Task: estimate the HSE06+D3 result for EuB2O3F2 in P31m.
Answer: calculated band gap 4.93 eV

In the lab, LaPdBi (F-43m) shows a band gap of 0.05 eV (polycrystal, Arrhenius slope of high-temperature resistivity).
Task: estimate the hybrid DFT (HSE06) result for half-Heusler LaPdBi.
Answer: calculated band gap 0.48 eV

Q: What does DFT (r2SCAN) give for Au3In in Pm-3m?
A: The calculated band gap is 0.00 eV.

Q: What does r2SCAN+rVV10 give for K2Na13Bi5 in Immm?
A: The calculated band gap is 0.37 eV.

Q: What does hybrid DFT (HSE06) give for lithium barium tantalum oxide (LiBaTaO<sub>4</sub>) in I-4?
A: The calculated band gap is 6.31 eV.

Q: What does hybrid DFT (HSE06) give for calcium beryllium phosphide (CaBe<sub>2</sub>P<sub>2</sub>) in P-3m1?
A: The calculated band gap is 1.36 eV.

Task: estimate the hybrid DFT (HSE06) result for magnesium cadmium beryllium telluride (MgCdBe<sub>2</sub>Te<sub>4</sub>) in I-42m.
Answer: calculated band gap 2.85 eV

Task: estimate the hybrid DFT (HSE06) result for Cl5 H1 K2 V2 in Amm2.
Answer: calculated band gap 4.28 eV

Q: What does r2SCAN+D4 give for O1 S1 Si1 in Cmc2<sub>1</sub>?
A: The calculated band gap is 4.15 eV.

Q: What does hybrid DFT (HSE06) give for rubidium gold bromide (Rb<sub>3</sub>AuBr<sub>2</sub>) in I4/mmm?
A: The calculated band gap is 3.46 eV.

As measured, LiZnN (F-43m) has a band gap of 1.91 eV (at an unstated temperature).
Task: estimate the DD-r2SCANH with spin-orbit coupling result for lithium zinc nitride in F-43m.
Answer: calculated band gap 2.18 eV

Task: estimate the DFT (r2SCAN) result for Cs1 I1 O3 U1 in Cmcm.
Answer: calculated band gap 1.85 eV

Task: estimate the hybrid DFT (HSE06) result for cesium tin vanadium selenide (CsSnVSe<sub>4</sub>) in P2<sub>1</sub>.
Answer: calculated band gap 1.84 eV

Task: estimate the hybrid DFT (HSE06) result for sodium magnesium telluride (Na<sub>2</sub>MgTe<sub>2</sub>) in P-3m1.
Answer: calculated band gap 2.35 eV

Task: estimate the r2SCAN+U result for H4 Mn1 O16 P4 Tl2 in C2/m.
Answer: calculated band gap 0.00 eV

Task: estimate the r2SCANh result for Tl2O in R-3m.
Answer: calculated band gap 1.18 eV